DFT results

Calculations on La2Ca3SrSb2O12(0 1 0) surface (No. 1) with DFT (r2SCAN) yield a specific surface energy of 1.2 J m-2. Calculations on delafossite CuScO2 (R-3m) with hybrid DFT (HSE06) yield a calculated E_gap of 3.6 eV. In the lab, it shows an optical gap of 3.88 eV (3-layer polytype, powder, UV-vis absorption spectra). Calculations on AlZr3C (No. 63) with DFT (PBEsol) yield an atomic volume of 18 Å^3/atom. With r2SCAN+rVV10, we obtain for Y4Mo4O11 (Pbam) a total magnetic moment per atom of 0.0 μB/atom. With r2SCAN0, we obtain for Sn8MnSr7F48 (No. 225) an atomic volume of 20 Å^3/atom. With r2SCAN+rVV10, we obtain for Sn3InY2 (No. 38) a total magnetic moment per atom of 0.0 μB/atom. With DD-r2SCANH with spin-orbit coupling, we obtain for In2ZnAg2S5 (No. 8) a calculated E_gap of 1.5 eV. Calculations on Au6Ca2Sb (No. 147) with DFT (r2SCAN) yield an E_form of -0.6 eV/atom. With DFT (r2SCAN), we obtain for the (103) surface of CaCoAsH (P4/nmm) a specific surface energy of 1.0 J m-2. With DFT (r2SCAN), we obtain for FeGd6Sb2 (No. 189) an E_form of -0.7 eV/atom. With DFT (r2SCAN), we obtain for AuMg2Sr (No. 63) a total magnetic moment per atom of 0.0 μB/atom. Calculations on NaCr3O8 (C2/m) with hybrid DFT (HSE06) yield a maximum local moment m_max of 2.38 Bohr magnetons, a μ_0M of 0.00 T and a min(E_non-FM) − E_FM of -5 meV per magnetic atom. With DFT (r2SCAN), we obtain for BaSnP (P4/nmm) a total magnetic moment per atom of 0.0 μB/atom. Calculations on W2Sr3O9 (No. 15) with hybrid DFT (HSE06) yield a calculated E_gap of 4.5 eV. Calculations on Ag3Dy2CsTe5 (No. 63) with r2SCAN+rVV10 yield a bulk modulus K of 39 GPa. With r2SCAN+rVV10, we obtain for ScSbS3(0 0 1) surface (No. 11) an electron affinity at the semilocal level of 4.82 eV and a semilocal ionization energy of 5.71 eV.